With PBEsol, we obtain for Li2Zn (P6/mmm) a cell parameter a of 4.472 Å, a unit-cell edge length c of 2.553 Å, a ρ of 2.977 g/cm³ and a mean nearest-neighbor separation of 2.553 Å.

With PBEsol, we obtain for Al2NiTi (Pmc2_1) (under biaxial strain of +1% in the (100) plane) a cell parameter a of 4.283 Å, a cell length b of 5.499 Å, a unit-cell edge length c of 4.839 Å, a ρ of 4.678 g/cm³, a mean nearest-neighbor separation of 2.623 Å and a minimum distance from Al to its nearest neighbors of 2.597 Å.

With r2SCAN, we obtain for Al12Mo2NbTa (Pmmm) (under biaxial strain of -3% in the (001) plane) a cell parameter a of 3.677 Å, a cell length b of 7.430 Å, a unit-cell edge length c of 8.527 Å, a ρ of 5.627 g/cm³, a mean nearest-neighbor separation of 2.607 Å and a minimum distance from Mo to its nearest neighbors of 2.578 Å.

When AuGeLi2 (F-43m) at ambient pressure is measured, a = 6.17 Å (diffraction). Calculations on AuGeLi2 (F-43m) (external pressure of 3 GPa) with PBE yield a cell parameter a of 6.167 Å, a ρ of 8.027 g/cm³, a mean nearest-neighbor separation of 2.671 Å, a minimum distance from Ge to its nearest neighbors of 2.671 Å, a longest Ge bond length in the first coordination shell of 2.671 Å and a volumetric change of -4.122 %.

With PBEsol, we obtain for C3NV4 (Pm-3m) a cell parameter a of 4.108 Å, a ρ of 6.081 g/cm³ and a mean nearest-neighbor separation of 2.054 Å.

Calculations on GeMo2Si5W (Cm) (uniaxial strain ∥ [010]: -2.4%) with r2SCAN yield a cell parameter a of 12.10 Å, a cell length b of 4.456 Å, a unit-cell edge length c of 4.567 Å, a ρ of 8.084 g/cm³, a mean nearest-neighbor separation of 2.578 Å and a minimum distance from Ge to its nearest neighbors of 2.606 Å.

With r2SCAN, we obtain for Ga2S2Te (I4_1md) a cell parameter a of 7.131 Å, a unit-cell edge length c of 10.22 Å, a ρ of 4.234 g/cm³ and a mean nearest-neighbor separation of 2.350 Å.

Calculations on C2Mn5ScSn2 (I4/mmm) (under biaxial strain of -0.75% in the (110) plane) with PBE yield a cell parameter a of 5.766 Å, a unit-cell edge length c of 8.511 Å, a ρ of 6.821 g/cm³, a mean nearest-neighbor separation of 2.223 Å, a minimum distance from Mn to its nearest neighbors of 2.023 Å and a longest Mn bond length in the first coordination shell of 2.059 Å.